We ran r²SCAN+rVV10 on Cu2AuInBi2 in Cmcm and found that its calculated band gap is 0.0 eV.

We ran HSE06 on monoclinic Zn2SnGeN4 in Pc and found that its calculated band gap is 2.2 eV.

We ran G0W0 with spin-orbit coupling on monoclinic Zn2TeI3 in P2_1/c and found that its calculated band gap is 3.3 eV.

We ran r2SCAN on triclinic Ba5LaIr4O18 in P1 and found that its calculated band gap is 0.4 eV.

We ran HSE06 on tetragonal GdTaO4 (gadolinium tantalate) in I4_1/a and found that its calculated band gap is 6.2 eV.

When hexagonal Ba3MgSb2O9 in P6_3/mmc is calculated with G0W0 with spin-orbit coupling, the calculated band gap is 5.5 eV.

When orthorhombic BaGa2B2O7 in Cmcm is calculated with an optimally tuned hybrid with spin-orbit coupling, the calculated band gap is 7.3 eV.

We ran HSE06 on Bi2TeS2 in R3m and found that its calculated band gap is 1.2 eV.

We ran GW (G₀W₀@r²SCAN) on niobium trisulfide-I (start: r²SCAN) and found that its calculated band gap is 1.1 eV. In experiments on it, the band gap is 1.0 eV (photoconduction edge).

When hexagonal Sr3SbAs2 in P-62m is calculated with HSE06, the calculated band gap is 0.4 eV.

When orthorhombic Rb3AuSn4 in Pmmn is calculated with an optimally tuned hybrid with spin-orbit coupling, the calculated band gap is 1.1 eV.

When monoclinic MgSb4Se7 in C2/m is calculated with HSE06, the calculated band gap is 0.7 eV.